Calculated properties

[PW91] Bi2Sb2SeTe5, ultrathin sheet: EA = 4.4 eV
[DFT (PBE)] SrCaSTe (11-20) [R3m, No. 160], 8.8 Å thick film: EA = 2.4 eV
[DFT (PBE)] MoTe2, v_Te[0] in a sheet, calculated in a cell of 36 atoms: EA = 4.1 eV
[DFT (PBEsol)] WS2 [P6_3/mmc, No. 194], ultrathin sheet, 3-layer: EA = 4.0 eV [lab value: WS2 (R3m): electron affinity 3.62 eV (film, 1 layer, inverse photoemission with UPS)]
[PBE+D3] zinc-blende AlP (110) [F-43m, No. 216], 5.8 Å thick film: EA = 5.0 eV
[DFT (PBE)] B2NP (11-20) [R3m, No. 160], 7.3 Å thick film: EA = 4.8 eV
[HSE06@PBE] Ge2PBr [Pmn21], sheet, 2 layers: EA = 4.1 eV
[DFT (PBE)] A-type Sc2O3 (0001), 5.5 Å thick film: EA = 3.1 eV
[DFT (PBE)] α-LiGaO2 (11-20), 8.7 Å thick film: EA = 3.3 eV
[DFT (r2SCAN)] SiGe (10-10) [R-3m, No. 166], 4.6 Å slab, dangling bonds saturated with H: EA = 3.0 eV
[DFT (PBEsol)] ZnO (10-10), 5.7 Å thick film: EA = 4.6 eV [lab value: electron affinity 4.6 eV ((10-10) face)]
[DFT (PBEsol)] InP (110), 8.4 Å thick film: EA = 4.0 eV [lab value: electron affinity 4.4 eV ((110) face, derived from the photoelectric threshold)]